Calculated properties

HSE06 hybrid DFT run on w-AlN, temperature: 300 finished: highest principal lattice thermal conductivity at 300 K from the Peierls–Boltzmann equation with the HSE06 hybrid functional = 343.50 W/(m K), isotropic average of κ_l at 300 K in the absence of isotopic disorder (HSE06 Boltzmann transport calculation) = 333.32 W/(m K), proportion of heat-carrying phonon scattering due to 4-phonon interactions at 300 K (Peierls-Boltzmann equation, HSE06 hybrid functional) = 2.1 %, mean free path above which phonons carry half of the heat at 300 K (Boltzmann transport, HSE06) = 259.9 nm, 300 K lattice thermal conductivity (LTC) along a from the Peierls–Boltzmann equation using HSE06 = 343.50 W/(m K), BTE-calculated LTC along the b axis at 300 K using HSE06 = 343.50 W/(m K); vs expt.: thermal conductivity = 2.85 W/(cm K) (wurtzite, 300 K, highest measured value)
HSE06 hybrid DFT run on Sr10(AsO4)6(O2) (P-3), temperature: 300 finished: highest principal lattice thermal conductivity at 300 K from the Peierls–Boltzmann equation with the HSE06 hybrid functional = 0.95 W/(m K), isotropic average of κ_l at 300 K in the absence of isotopic disorder (HSE06 Boltzmann transport calculation) = 0.86 W/(m K), proportion of heat-carrying phonon scattering due to 4-phonon interactions at 300 K (Peierls-Boltzmann equation, HSE06 hybrid functional) = 30.0 %, mean free path above which phonons carry half of the heat at 300 K (Boltzmann transport, HSE06) = 5.5 nm, 300 K lattice thermal conductivity (LTC) along a from the Peierls–Boltzmann equation using HSE06 = 0.81 W/(m K), BTE-calculated LTC along the b axis at 300 K using HSE06 = 0.81 W/(m K)
HSE06 hybrid DFT run on Mg6Cd2SeS7 (P3m1), temperature: 300 finished: highest principal lattice thermal conductivity at 300 K from the Peierls–Boltzmann equation with the HSE06 hybrid functional = 14.61 W/(m K), isotropic average of κ_l at 300 K in the absence of isotopic disorder (HSE06 Boltzmann transport calculation) = 11.17 W/(m K), proportion of heat-carrying phonon scattering due to 4-phonon interactions at 300 K (Peierls-Boltzmann equation, HSE06 hybrid functional) = 14.3 %, mean free path above which phonons carry half of the heat at 300 K (Boltzmann transport, HSE06) = 37.1 nm, 300 K lattice thermal conductivity (LTC) along a from the Peierls–Boltzmann equation using HSE06 = 14.61 W/(m K), BTE-calculated LTC along the b axis at 300 K using HSE06 = 14.61 W/(m K)
HSE06 hybrid DFT run on full-Heusler Fe2VAl, temperature: 300 finished: highest principal lattice thermal conductivity at 300 K from the Peierls–Boltzmann equation with the HSE06 hybrid functional = 104.75 W/(m K), isotropic average of κ_l at 300 K in the absence of isotopic disorder (HSE06 Boltzmann transport calculation) = 117.17 W/(m K), proportion of heat-carrying phonon scattering due to 4-phonon interactions at 300 K (Peierls-Boltzmann equation, HSE06 hybrid functional) = 7.0 %, mean free path above which phonons carry half of the heat at 300 K (Boltzmann transport, HSE06) = 76.6 nm, 300 K lattice thermal conductivity (LTC) along a from the Peierls–Boltzmann equation using HSE06 = 104.75 W/(m K), BTE-calculated LTC along the b axis at 300 K using HSE06 = 104.75 W/(m K); vs expt.: thermal conductivity = 26 W/(m K) (polycrystal, 300 K, less the electrons' part, laser flash and 3-omega)
HSE06 hybrid DFT run on Tl2VO3 (P21/m), temperature: 300 (remark: without scattering by spins, k-mesh untested) finished: highest principal lattice thermal conductivity at 300 K from the Peierls–Boltzmann equation with the HSE06 hybrid functional = 1.16 W/(m K), isotropic average of κ_l at 300 K in the absence of isotopic disorder (HSE06 Boltzmann transport calculation) = 0.83 W/(m K), 300 K lattice thermal conductivity (LTC) along a from the Peierls–Boltzmann equation using HSE06 = 0.74 W/(m K), BTE-calculated LTC along the b axis at 300 K using HSE06 = 1.16 W/(m K), c-axis κ_l at T = 300 K obtained by solving the BTE at the HSE06 level = 0.59 W/(m K)
HSE06 hybrid DFT run on La4Ag3AuTe8 (P1), temperature: 300 finished: highest principal lattice thermal conductivity at 300 K from the Peierls–Boltzmann equation with the HSE06 hybrid functional = 0.49 W/(m K), isotropic average of κ_l at 300 K in the absence of isotopic disorder (HSE06 Boltzmann transport calculation) = 0.41 W/(m K), proportion of heat-carrying phonon scattering due to 4-phonon interactions at 300 K (Peierls-Boltzmann equation, HSE06 hybrid functional) = 23.2 %, mean free path above which phonons carry half of the heat at 300 K (Boltzmann transport, HSE06) = 4.8 nm, 300 K lattice thermal conductivity (LTC) along a from the Peierls–Boltzmann equation using HSE06 = 0.34 W/(m K), BTE-calculated LTC along the b axis at 300 K using HSE06 = 0.49 W/(m K)
HSE06 hybrid DFT run on zinc blende BeSe (F-43m), temperature: 300 finished: highest principal lattice thermal conductivity at 300 K from the Peierls–Boltzmann equation with the HSE06 hybrid functional = 109.42 W/(m K), isotropic average of κ_l at 300 K in the absence of isotopic disorder (HSE06 Boltzmann transport calculation) = 279.07 W/(m K), proportion of heat-carrying phonon scattering due to 4-phonon interactions at 300 K (Peierls-Boltzmann equation, HSE06 hybrid functional) = 7.9 %, mean free path above which phonons carry half of the heat at 300 K (Boltzmann transport, HSE06) = 138.6 nm, 300 K lattice thermal conductivity (LTC) along a from the Peierls–Boltzmann equation using HSE06 = 109.42 W/(m K), BTE-calculated LTC along the b axis at 300 K using HSE06 = 109.42 W/(m K)
HSE06 hybrid DFT run on thiospinel MnSc2S4, temperature: 300 (remark: without scattering by spins) finished: highest principal lattice thermal conductivity at 300 K from the Peierls–Boltzmann equation with the HSE06 hybrid functional = 9.59 W/(m K), isotropic average of κ_l at 300 K in the absence of isotopic disorder (HSE06 Boltzmann transport calculation) = 9.61 W/(m K), 300 K lattice thermal conductivity (LTC) along a from the Peierls–Boltzmann equation using HSE06 = 9.59 W/(m K), BTE-calculated LTC along the b axis at 300 K using HSE06 = 9.59 W/(m K), c-axis κ_l at T = 300 K obtained by solving the BTE at the HSE06 level = 9.59 W/(m K)
HSE06 hybrid DFT run on rock salt MgS, temperature: 300 finished: highest principal lattice thermal conductivity at 300 K from the Peierls–Boltzmann equation with the HSE06 hybrid functional = 15.76 W/(m K), isotropic average of κ_l at 300 K in the absence of isotopic disorder (HSE06 Boltzmann transport calculation) = 16.48 W/(m K), proportion of heat-carrying phonon scattering due to 4-phonon interactions at 300 K (Peierls-Boltzmann equation, HSE06 hybrid functional) = 20.6 %, mean free path above which phonons carry half of the heat at 300 K (Boltzmann transport, HSE06) = 16.9 nm, 300 K lattice thermal conductivity (LTC) along a from the Peierls–Boltzmann equation using HSE06 = 15.76 W/(m K), BTE-calculated LTC along the b axis at 300 K using HSE06 = 15.76 W/(m K)
HSE06 hybrid DFT run on BaMgPd2O6 (P-31m), temperature: 300 finished: highest principal lattice thermal conductivity at 300 K from the Peierls–Boltzmann equation with the HSE06 hybrid functional = 14.62 W/(m K), isotropic average of κ_l at 300 K in the absence of isotopic disorder (HSE06 Boltzmann transport calculation) = 11.21 W/(m K), proportion of heat-carrying phonon scattering due to 4-phonon interactions at 300 K (Peierls-Boltzmann equation, HSE06 hybrid functional) = 8.8 %, mean free path above which phonons carry half of the heat at 300 K (Boltzmann transport, HSE06) = 20.8 nm, 300 K lattice thermal conductivity (LTC) along a from the Peierls–Boltzmann equation using HSE06 = 14.62 W/(m K), BTE-calculated LTC along the b axis at 300 K using HSE06 = 14.62 W/(m K)
HSE06 hybrid DFT run on AlGeO3 (P-31m), temperature: 300 finished: highest principal lattice thermal conductivity at 300 K from the Peierls–Boltzmann equation with the HSE06 hybrid functional = 50.28 W/(m K), isotropic average of κ_l at 300 K in the absence of isotopic disorder (HSE06 Boltzmann transport calculation) = 46.23 W/(m K), proportion of heat-carrying phonon scattering due to 4-phonon interactions at 300 K (Peierls-Boltzmann equation, HSE06 hybrid functional) = 1.8 %, mean free path above which phonons carry half of the heat at 300 K (Boltzmann transport, HSE06) = 218.6 nm, 300 K lattice thermal conductivity (LTC) along a from the Peierls–Boltzmann equation using HSE06 = 50.28 W/(m K), BTE-calculated LTC along the b axis at 300 K using HSE06 = 50.28 W/(m K)
HSE06 hybrid DFT run on AlV(BO3)2 (R-3), temperature: 300, grain: 20 (remark: without scattering by spins) finished: highest principal lattice thermal conductivity at 300 K from the Peierls–Boltzmann equation with the HSE06 hybrid functional = 34.39 W/(m K), isotropic average of κ_l at 300 K in the absence of isotopic disorder (HSE06 Boltzmann transport calculation) = 33.55 W/(m K), 300 K lattice thermal conductivity (LTC) along a from the Peierls–Boltzmann equation using HSE06 = 34.39 W/(m K), BTE-calculated LTC along the b axis at 300 K using HSE06 = 34.39 W/(m K), c-axis κ_l at T = 300 K obtained by solving the BTE at the HSE06 level = 30.91 W/(m K)
HSE06 hybrid DFT run on Hg2Sb2O7 (C2/c), temperature: 300 finished: highest principal lattice thermal conductivity at 300 K from the Peierls–Boltzmann equation with the HSE06 hybrid functional = 3.34 W/(m K), isotropic average of κ_l at 300 K in the absence of isotopic disorder (HSE06 Boltzmann transport calculation) = 2.77 W/(m K), proportion of heat-carrying phonon scattering due to 4-phonon interactions at 300 K (Peierls-Boltzmann equation, HSE06 hybrid functional) = 16.5 %, mean free path above which phonons carry half of the heat at 300 K (Boltzmann transport, HSE06) = 16.5 nm, 300 K lattice thermal conductivity (LTC) along a from the Peierls–Boltzmann equation using HSE06 = 3.29 W/(m K), BTE-calculated LTC along the b axis at 300 K using HSE06 = 2.49 W/(m K)
HSE06 hybrid DFT run on Ba6CeO8 (Fm-3m), temperature: 300 finished: highest principal lattice thermal conductivity at 300 K from the Peierls–Boltzmann equation with the HSE06 hybrid functional = 1.56 W/(m K), isotropic average of κ_l at 300 K in the absence of isotopic disorder (HSE06 Boltzmann transport calculation) = 1.57 W/(m K), proportion of heat-carrying phonon scattering due to 4-phonon interactions at 300 K (Peierls-Boltzmann equation, HSE06 hybrid functional) = 17.0 %, mean free path above which phonons carry half of the heat at 300 K (Boltzmann transport, HSE06) = 4.6 nm, 300 K lattice thermal conductivity (LTC) along a from the Peierls–Boltzmann equation using HSE06 = 1.56 W/(m K), BTE-calculated LTC along the b axis at 300 K using HSE06 = 1.56 W/(m K)
HSE06 hybrid DFT run on HfGeO4 (I41/a), temperature: 300 finished: highest principal lattice thermal conductivity at 300 K from the Peierls–Boltzmann equation with the HSE06 hybrid functional = 13.99 W/(m K), isotropic average of κ_l at 300 K in the absence of isotopic disorder (HSE06 Boltzmann transport calculation) = 12.69 W/(m K), proportion of heat-carrying phonon scattering due to 4-phonon interactions at 300 K (Peierls-Boltzmann equation, HSE06 hybrid functional) = 2.0 %, mean free path above which phonons carry half of the heat at 300 K (Boltzmann transport, HSE06) = 56.0 nm, 300 K lattice thermal conductivity (LTC) along a from the Peierls–Boltzmann equation using HSE06 = 13.99 W/(m K), BTE-calculated LTC along the b axis at 300 K using HSE06 = 13.99 W/(m K)
HSE06 hybrid DFT run on KVTeO6 (Cc), temperature: 300 finished: highest principal lattice thermal conductivity at 300 K from the Peierls–Boltzmann equation with the HSE06 hybrid functional = 1.54 W/(m K), isotropic average of κ_l at 300 K in the absence of isotopic disorder (HSE06 Boltzmann transport calculation) = 1.40 W/(m K), proportion of heat-carrying phonon scattering due to 4-phonon interactions at 300 K (Peierls-Boltzmann equation, HSE06 hybrid functional) = 15.9 %, mean free path above which phonons carry half of the heat at 300 K (Boltzmann transport, HSE06) = 1.4 nm, 300 K lattice thermal conductivity (LTC) along a from the Peierls–Boltzmann equation using HSE06 = 1.27 W/(m K), BTE-calculated LTC along the b axis at 300 K using HSE06 = 1.38 W/(m K)
HSE06 hybrid DFT run on Sr2Si5N8 (Cc), temperature: 300 finished: highest principal lattice thermal conductivity at 300 K from the Peierls–Boltzmann equation with the HSE06 hybrid functional = 10.76 W/(m K), isotropic average of κ_l at 300 K in the absence of isotopic disorder (HSE06 Boltzmann transport calculation) = 9.59 W/(m K), proportion of heat-carrying phonon scattering due to 4-phonon interactions at 300 K (Peierls-Boltzmann equation, HSE06 hybrid functional) = 4.6 %, mean free path above which phonons carry half of the heat at 300 K (Boltzmann transport, HSE06) = 159.8 nm, 300 K lattice thermal conductivity (LTC) along a from the Peierls–Boltzmann equation using HSE06 = 10.05 W/(m K), BTE-calculated LTC along the b axis at 300 K using HSE06 = 7.79 W/(m K)
HSE06 hybrid DFT run on La2BiV3O12 (C2/c), temperature: 300 finished: highest principal lattice thermal conductivity at 300 K from the Peierls–Boltzmann equation with the HSE06 hybrid functional = 1.88 W/(m K), isotropic average of κ_l at 300 K in the absence of isotopic disorder (HSE06 Boltzmann transport calculation) = 1.50 W/(m K), proportion of heat-carrying phonon scattering due to 4-phonon interactions at 300 K (Peierls-Boltzmann equation, HSE06 hybrid functional) = 14.0 %, mean free path above which phonons carry half of the heat at 300 K (Boltzmann transport, HSE06) = 3.2 nm, 300 K lattice thermal conductivity (LTC) along a from the Peierls–Boltzmann equation using HSE06 = 1.86 W/(m K), BTE-calculated LTC along the b axis at 300 K using HSE06 = 1.23 W/(m K)
HSE06 hybrid DFT run on CsInSi7Te12 (P1), temperature: 300 finished: highest principal lattice thermal conductivity at 300 K from the Peierls–Boltzmann equation with the HSE06 hybrid functional = 0.19 W/(m K), isotropic average of κ_l at 300 K in the absence of isotopic disorder (HSE06 Boltzmann transport calculation) = 0.17 W/(m K), proportion of heat-carrying phonon scattering due to 4-phonon interactions at 300 K (Peierls-Boltzmann equation, HSE06 hybrid functional) = 37.6 %, mean free path above which phonons carry half of the heat at 300 K (Boltzmann transport, HSE06) = 7.2 nm, 300 K lattice thermal conductivity (LTC) along a from the Peierls–Boltzmann equation using HSE06 = 0.17 W/(m K), BTE-calculated LTC along the b axis at 300 K using HSE06 = 0.17 W/(m K)
HSE06 hybrid DFT run on CaRh2O4 (Pnma) finished: highest principal lattice thermal conductivity at 300 K from the Peierls–Boltzmann equation with the HSE06 hybrid functional = 40.26 W/(m K)
HSE06 hybrid DFT run on SrCa(O2)2 (C2) finished: highest principal lattice thermal conductivity at 300 K from the Peierls–Boltzmann equation with the HSE06 hybrid functional = 5.78 W/(m K)
HSE06 hybrid DFT run on CsIn(TeO3)BrCl (P-1), temperature: 300 finished: highest principal lattice thermal conductivity at 300 K from the Peierls–Boltzmann equation with the HSE06 hybrid functional = 0.70 W/(m K), isotropic average of κ_l at 300 K in the absence of isotopic disorder (HSE06 Boltzmann transport calculation) = 0.48 W/(m K), proportion of heat-carrying phonon scattering due to 4-phonon interactions at 300 K (Peierls-Boltzmann equation, HSE06 hybrid functional) = 16.1 %, mean free path above which phonons carry half of the heat at 300 K (Boltzmann transport, HSE06) = 8.3 nm, 300 K lattice thermal conductivity (LTC) along a from the Peierls–Boltzmann equation using HSE06 = 0.42 W/(m K), BTE-calculated LTC along the b axis at 300 K using HSE06 = 0.68 W/(m K)
HSE06 hybrid DFT run on ZnP2N4 (I-4), temperature: 300 finished: highest principal lattice thermal conductivity at 300 K from the Peierls–Boltzmann equation with the HSE06 hybrid functional = 39.31 W/(m K), isotropic average of κ_l at 300 K in the absence of isotopic disorder (HSE06 Boltzmann transport calculation) = 36.35 W/(m K), proportion of heat-carrying phonon scattering due to 4-phonon interactions at 300 K (Peierls-Boltzmann equation, HSE06 hybrid functional) = 4.0 %, mean free path above which phonons carry half of the heat at 300 K (Boltzmann transport, HSE06) = 343.0 nm, 300 K lattice thermal conductivity (LTC) along a from the Peierls–Boltzmann equation using HSE06 = 32.81 W/(m K), BTE-calculated LTC along the b axis at 300 K using HSE06 = 32.81 W/(m K)
HSE06 hybrid DFT run on MgSn2O3 (Pnma) finished: highest principal lattice thermal conductivity at 300 K from the Peierls–Boltzmann equation with the HSE06 hybrid functional = 3.55 W/(m K)